Al1 Ga1 Sb2 (Cm), (001) biaxial strain, ε = -2% by PBE → maximum first-shell bond length around aluminum 2.939 Å, εzz (z normal to the (001) plane) 1.553 %
MgZnSnO4 (Pmma) by MACE-MPA-0 (machine-learned potential) (remark: without LO-TO splitting) → highest-frequency Γ mode without LO–TO splitting 682 cm⁻¹
Cu1 Ta1 (Cmcm) by r2SCAN → computed VBM–CBM gap 0.00 eV
Ge1 Si1 V1 (P4mm) by LDA → computed VBM–CBM gap 0.00 eV
Ti (P6/mmm) by MEAM (force field) → V/N 17.7 Å^3/atom; vs expt.: Ti (P63/mmc): volume = 17.64 Å³/atom (diffraction)
Al1 Cd1 Mg14 (P-6m2) by PET-MAD-S 1.6 (machine-learned potential) → ΔEf -0.01 eV per atom
MnCoSb2As2 (Pm) by MACE-MPA-0 (machine-learned potential) → ΔEf -0.15 eV per atom
B2 CoFe, 12 GPa by PBEsol → cell parameter a 2.764 Å, ρ 9.028 g/cm³, average nearest-neighbor distance 2.393 Å, shortest bond length from Co to its first coordination sphere 2.393 Å, maximum first-shell bond length around cobalt 2.393 Å, volume change -4.854 %; vs expt.: CoFe (wairauite, Pm-3m) at ambient pressure: density = 8.2 g/cm³; CoFe (CsCl type (B2), Pm-3m) at ambient pressure: a = 2.855 Å